hexagonal uranium arsenide (space group P63/mmc), optimized from the NiAs prototype
functional: r²SCAN
remark: doubtful: the cell isn't fully relaxed
volume: 26.2 Å³ per atom
lab value: UAs (Fm-3m): volume 23.96 Å³/atom (diffraction)

scheelite lutetium niobate
functional: GGA-PBEsol
hole mass (harmonic mean over directions): 1.920 m_e

RuCoSi4 (space group R-3m), at 10 GPa
functional: PET-OMat-S (machine-learned potential)
volume: 13.3 Å³ per atom

tetragonal Sc2MnAg (space group P4/mmm)
functional: r²SCAN
magnetic moment: 0.49 μB per atom

tetragonal Mg3Cu4Ga (space group I4/mmm)
functional: r²SCAN
density: 5.699 g/cm³
mean distance to the nearest neighbour: 2.625 Å
lattice constant a: 4.337 Å
lattice constant c: 12.30 Å
mean distance from the Ga site to its 8 nearest neighbours: 2.603 Å

HfSnS2Se2 (space group P-3m1)
functional: mTASK
electron effective mass: 0.49 electron masses

triclinic RbPH (space group P1)
functional: SCAN
electron effective mass: 0.53 electron masses

monoclinic FeInO4 (space group P21/c), in the RuInO4 lattice
functional: r²SCAN
mean distance to the nearest neighbour: 1.913 Å
mean distance from the Fe site to its 6 nearest neighbours: 1.917 Å

Lu4Sb3Se (space group Pmm2)
functional: GGA-PBEsol
formation energy: -1.13 eV per atom

orthorhombic Ag2GeSTe2 (space group Cmc21)
functional: r²SCAN
onset of strong absorption (10 per μm): 0.984 eV
reflectance at 589 nm: 30.47 %
refractive index at 589 nm: 2.940
extinction coefficient at 589 nm: 1.179
refractive index at 193 nm: 1.803
extinction coefficient at 193 nm: 1.987

rhombohedral CsErO2 (space group R-3m)
functional: MACE-MPA-0 (machine-learned potential)
volume: 18.5 Å³ per atom

rhombohedral Ca4SSe3 (space group R-3m)
functional: MS-PBEl
formation energy: -2.11 eV per atom

orthorhombic Ag2Zn5Al (space group Pbam), (010)-plane biaxial strain: +3%
functional: SevenNet-l3i5 (machine-learned potential)
volume: 16.4 Å³ per atom

monoclinic LiScTiCoCu2Al3 (space group Pm)
functional: r²SCAN
elastic Debye temperature: 454.0 K

LiMgAg2Au3 (space group C2)
functional: GGA-PBEsol
density of states within about 0.2 eV of the Fermi level: 0.247 states/eV per atom
shear modulus (Hill average): 28.39 GPa
Young's modulus (Hill average): 77.24 GPa
Poisson's ratio (Hill average): 0.360
longitudinal speed of sound in a polycrystal: 3.423 km/s
transverse speed of sound in a polycrystal: 1.600 km/s

tetragonal Cu9Cd2Ge (space group P4/mmm)
functional: r²SCAN
bulk modulus: 133 GPa

tetragonal Y2FeAu (space group P4/mmm), (001) in-plane biaxial strain of +1.5%, no out-of-plane cell relaxation
functional: LDA+SOC
remark: doubtful
magnetic moment: 0.21 μB per atom

tetragonal W3Ag2Ni (space group P4/mmm)
functional: HSE
elastic constant C33: 298.3 GPa
elastic constant C44: 111.5 GPa
Poisson's ratio (Hill average): 0.360
longitudinal speed of sound in a polycrystal: 4.564 km/s
transverse speed of sound in a polycrystal: 2.136 km/s
elastic Debye temperature: 289.6 K

molybdenum trioxide-II (space group P21/m), (001) in-plane biaxial strain of -1.5%, no out-of-plane cell relaxation
functional: HSE
onset of strong absorption (10 per μm): 4.201 eV
reflectance at 589 nm: 17.90 %
refractive index at 589 nm: 2.467
extinction coefficient at 589 nm: 0.000
refractive index at 193 nm: 1.921
extinction coefficient at 193 nm: 1.761
lab value: unstrained MoO3 (Pnma): refractive index 2.3

monoclinic C5H8F4N2O (space group C2/c), external pressure of 1.5 GPa
functional: PET-OMat-S+D3(BJ) (machine-learned potential)
lowest optical phonon at the zone centre (negative if imaginary): 50.48 cm⁻¹

monoclinic Al7P2As3Sb2 (space group Cm)
functional: HSE
calculated band gap: 1.31 eV

tetragonal Ca2Au4GaGe3 (space group P-4m2)
functional: MACE-MPA-0 (machine-learned potential)
remark: without LO-TO splitting
highest zone-center phonon: 202 cm⁻¹

In7P2As2Sb3 (space group R3m)
functional: r²SCAN
lattice constant a: 4.415 Å
lattice constant c: 75.87 Å
density: 5.370 g/cm³
mean distance to the nearest neighbour: 2.657 Å

monoclinic Fe2Al3Ga (space group C2)
functional: AM05
formation energy: -0.33 eV per atom

FeCo2Al3 (space group P4/mmm)
functional: HISS
density of states within about 0.4 eV of the Fermi level: 0.158 states/eV per atom
spin polarisation near the Fermi level: -20.21 %
largest spin moment on one atom: 0.605 μB

tetragonal IrPd2 (space group I4/mmm), external pressure of 8 GPa
functional: vdW-DF
calculated band gap: 0.00 eV

triclinic C22H12S4 (space group P-1), external pressure of 1 GPa
functional: HSE06+D3
remark: doubtful
electron effective mass: 3.23 electron masses

cubic TaNiCo4 (space group F-43m)
functional: r²SCAN
density of states within about 0.2 eV of the Fermi level: 1.178 states/eV per atom
spin polarisation near the Fermi level: -59.50 %
largest spin moment on one atom: 1.746 μB

cubic NbRuCo4 (space group F-43m)
functional: PBEsol+DMFT
largest lasting moment of a d shell in the paramagnet: 0.523 μB
largest instantaneous moment of a d shell: 1.742 μB
mass enhancement of the quasiparticles: 1.696

tetragonal BaCaSn2O6 (space group P4/mmm)
functional: v2-sregTM
remark: doubtful
hole mass (harmonic mean over directions): 1.030 m_e

monoclinic InCoGaF6 (space group C2)
functional: rMS-RPBEl
largest spin moment on one atom: 2.755 μB

monoclinic NaCuNiSe2 (space group Cm)
functional: GGA-PBEsol
volume: 18.3 Å³ per atom